DFT results

Compound  Space group  Case  Method  Remark  Result  lab value
ordered Sr0.5Ca0.5Pt5  No. 191  -  PET-MAD-S 1.6 (machine-learned potential)  -  bulk modulus K 167 GPa  -
RuCo3GeSi3  No. 146  (0001) plane strained biaxially by +0.75%  PBEsol  -  magnetic moment 0.11 μ_B/atom  -
Cd3Se2Te  No. 164  -  PBEsol  -  bulk modulus K 66 GPa  -
hexagonal GaN  -  -  RPBE  -  bulk modulus K 151 GPa  bulk modulus = 207 GPa (wurtzite, single crystal, X-ray diffraction)
Zr2Ti2Hf3Si5  C2  -  PET-OMat-S (machine-learned potential)  -  volume 17.7 A^3/atom  -
InAl5N6  No. 156  (0001) plane strained biaxially by -2.4%  LDA  -  strain energy per atom 18.37 meV/atom; direction-averaged in-plane stress σ_ip (positive for tension) -11.03 GPa  -
Pb2ZrSnO6  No. 123  under 4 GPa  TPSS  doubtful  orientationally averaged effective hole mass (harmonic average) 1.587 m0  -
InVTe4  No. 10  (001) plane strained biaxially by +1.5%  LDA  -  average DOS within approximately ±0.2 eV of the Fermi level 0.779 states/eV per atom; largest local magnetic moment (spin contribution) 0.001 μ_B; spin polarization around the Fermi energy 3.93 %  -
pyrite-type PtSb2  -  -  PBE  -  lowest zone-center optical phonon frequency (negative if imaginary) 71.68 cm^-1  -
Sc2InGa3N6  Pm  +1% biaxial strain in the (001) plane  PBEsol  -  cell length a 5.418 Å; b-axis lattice constant 3.144 Å; c-axis length 7.555 Å; density 6.424 g/cc; nearest-neighbor distance averaged over all atoms 2.144 Å; shortest center-to-vertex distance in the Ga coordination polyhedron 2.076 Å  -
Sr2PbSnO6  No. 87  -  B3LYP  -  computed min. direct gap 2.163 eV  -
tetragonal perovskite KNbO3  -  -  PBE  -  ΔE_f -2.56 eV/atom  KNbO3 (orthorhombic perovskite, Amm2): formation enthalpy = -1336 kJ/mol (powder, 298 K, oxide melt solution calorimetry with thermochemical cycle)
ScTaO4  No. 115  -  r2SCAN  -  lowest zone-center optical phonon frequency (negative if imaginary) -138.8 cm^-1  -
GeSb2Te4  -  2D sheet  WC  doubtful  CBM depth below vacuum 4.65 eV  -
27R-SiC  No. 160  (0001) plane strained biaxially by +0.5%  PBEsol  -  strain along the (0001) plane normal -0.104 %  -
TaCrMo4N6  No. 156  -  PBE  doubtful  magnetic moment 0.11 μ_B/atom  -